First-principles data

r²SCAN predicts that CaHMgP (space group P4/nmm, no. 129) has a formation energy of -0.90 eV per atom.
HSE06 gives Gd3SSc (space group Pm-3m, no. 221) a formation energy of -0.70 eV per atom.
PBEsol+DMFT predicts that NbPt3 (space group Pm-3m) has a largest long-lived d-shell local moment in the paramagnetic state of 0.367 μ_B, a largest instantaneous d-electron local moment of 1.743 μ_B and a QP mass enhancement of 1.173.
PBEsol+SOC predicts that V2MoFe (space group F-43m) has a density of states N(E) averaged over approximately EF ± 0.2 eV of 0.964 states/eV per atom, a max. atomic spin moment ms of 1.006 μ_B and a largest single-atom μ_orb (magnitude) of 0.027 μ_B.
PET-OMat-S (machine-learned potential) gives CaCu3 (space group R-3m) a min. optical phonon freq. at Γ (imag. as negative) of 76.79 cm^-1.
PBEsol predicts that Br2ILi (space group R-3m, no. 166) has a CBM effective mass of 0.33 m₀.
LDA predicts that TlHF2 (space group R-3m) (remark: doubtful: it includes the strain energy of another functional's geometry) has a formation energy of -1.85 eV per atom.
rVV10 gives SnIn2S2Te2 (space group R3m) a calculated band gap of 0.00 eV.
HSE06+D3 gives H3I3Se3TiZr2 (space group Cm, no. 8) a V/N of 19.9 Å³/atom.
HSE06 gives ordered In0.5Al0.5P0.25As0.75 (space group P3m1, no. 156) ((10-10)-plane biaxial strain: +1.2%) a min. optical phonon freq. at Γ (imag. as negative) of 44.43 cm^-1.
r²SCAN-L predicts that TaAlC2 (space group P4/mmm) has a density of states N(E) averaged over approximately EF ± 0.2 eV of 0.210 states/eV per atom and an average band velocity magnitude at EF of 5.076 10⁵ m/s.
PBEsol gives BiMg2Rb2Sb (space group P4mm, no. 99) (remark: without LO-TO splitting) a maximum zone-center phonon frequency (no LO-TO splitting) of 251 cm^-1.
GFN1-xTB (tight binding) predicts that laitakarite (Bi4SSe2) (at p = 1.5 GPa) (remark: without LO-TO splitting) has a maximum zone-center phonon frequency (no LO-TO splitting) of 290 cm^-1.
r²SCAN-L gives AlB3P2Sb2 (space group Cmm2, no. 35) a density of states N(E) averaged over approximately EF ± 0.2 eV of 0.017 states/eV per atom.
r²SCAN+rVV10 predicts that Te4VW (space group P-6m2, no. 187) has a magnetization M of 0.17 Bohr magnetons per atom.
PBEsol gives In2SY2 (space group R-3m, no. 166) ((0001)-plane biaxial strain: -1%) a min. optical phonon freq. at Γ (imag. as negative) of 45.20 cm^-1.
Experiment gives Bi0.5Y0.5VO4 (alloy, I41/amd) a band gap of 2.7 eV (diffuse reflectance onset). DSH gives BiO8V2Y (space group I-4m2, no. 119) a calculated band gap of 5.03 eV.
PET-MAD-S 1.6 (machine-learned potential) gives ordered In0.25Ga0.5Al0.25Sb (space group I-4, no. 82) a formation energy of -0.23 eV per atom.
PET-OMAD-S (machine-learned potential) gives AlBaIn (space group I4/mmm, no. 139) a bulk modulus K of 27 GPa.
PBEsol predicts that CdScAsSe (space group R3m) has an εs of 12.5.
r²SCAN+D3(BJ) gives ordered Al0.5Ga0.5NbO4 (space group Cm, no. 8) (remark: doubtful: it includes the strain energy of another functional's geometry) a formation energy of -2.83 eV per atom.
r²SCAN predicts that Ga2IrLuRu (space group I-4m2, no. 119) has a density of states N(E) averaged over approximately EF ± 0.2 eV of 0.283 states/eV per atom, a ħω_p (directional average) of 2.411 eV, an unscreened plasma energy in the basal plane of 2.607 eV, a Drude plasma energy ħω_p along the c axis of 1.958 eV, an orientation-averaged ρλ product of 36.86 10⁻¹⁶ Ω m² and an in-plane ρλ product of 31.53 10⁻¹⁶ Ω m².
Experimentally, CFe2Si2Y2 (C2/m) at ambient pressure has a band gap of 0 eV (a metal, no gap). HSE06 predicts that CFe2Si2Y2 (space group C2/m, no. 12) (at p = 1.5 GPa) has a calculated band gap of 0.00 eV.
HISS predicts that CaMnCr4Se8 (space group F-43m) (-0.5% uniaxial strain along [111]) has a magnetization M of 1.21 Bohr magnetons per atom.